SnSi$_2$ in #191 / r2SCAN / atomic volume 20.3 Å³ per atom
Y$_2$Zn$_2$MnO$_7$ in #113 / PBE+U / largest single-site spin moment (m$_{max}$) 2.990 μ_B
SnZnO$_2$ in #99 / HSE06@PBE / calculated band-gap energy 2.23 eV
MgCdSnGeO$_6$ in #146, ε$_{biax}$ = +1.5% in the (0001) plane / PET-OMat-S (machine-learned potential) / energy relative to the unstrained structure 5.234 meV per atom / half-trace of the in-plane stress tensor (compression negative) 4.840 GPa
VPtTe$_4$ in #10 / LDA / electronic density of states near the Fermi level (within about 0.2 eV) 0.658 states/eV per atom / spin polarization near the Fermi level 47.53 % / largest single-site spin moment (m$_{max}$) 1.417 μ_B
Ge$_6$O in #163 / PBE / atomic volume 17.9 Å³ per atom
YPt$_2$InP in #129, at 10 GPa / PBEsol / lattice parameter a 4.257 angstrom / lattice parameter c 9.897 angstrom / crystallographic density D$_x$ 11.57 g/cm^3 / mean distance to the closest neighbouring atom 2.578 angstrom / shortest bond length from Pt to its first coordination sphere 2.313 angstrom / distance from platinum to the furthest atom in its first coordination sphere 2.604 angstrom
Mg4SSeTe2 in P-42m, tetragonal, +0.5% biaxial strain in the (001) plane / SCAN / calculated band-gap energy 2.29 eV
WSiC$_2$ in #186 / AM05+SOC / electronic density of states near the Fermi level (within about 0.2 eV) 0.451 states/eV per atom
TiW4Ru5 in P4/mmm, +2.4% biaxial strain in the (001) plane / PBEsol (remark: doubtful) / energy relative to the unstrained structure 21.02 meV per atom
WRuS$_4$ in #14, at 5 GPa / PBE / lattice parameter a 5.765 angstrom / unit cell dimension b 5.703 angstrom / lattice parameter c 5.717 angstrom / crystallographic density D$_x$ 7.300 g/cm^3 / mean distance to the closest neighbouring atom 2.354 angstrom / mean distance d$_{avg}$ of the 6 nearest atoms from the W site 2.388 angstrom
NbWCN in #156 / rSCAN / electronic density of states near the Fermi level (within about 0.2 eV) 0.245 states/eV per atom / Fermi-surface average of v$_F$ 3.904 10⁵ m/s
L12 YAl$_3$ / PBE / atomic volume 19.3 Å³ per atom
trigonal Te in P3121, -1.2% uniaxial strain along [1-100] / PBE (remark: without LO-TO splitting) / top zone-centre optical mode 129 1/cm [measured: unstrained Te (P3221): highest zone-centre phonon = 141 cm⁻¹ (Raman at room temperature)]
Co$_4$Ta$_2$Nb$_2$Si$_7$ in #139 / PBE / atomic volume 13.1 Å³ per atom
T-phase AgNbO$_3$, ε$_{biax}$ = +2% in the (001) plane / PBEsol / ε$_{zz}$ (z normal to the (001) plane) -0.835 %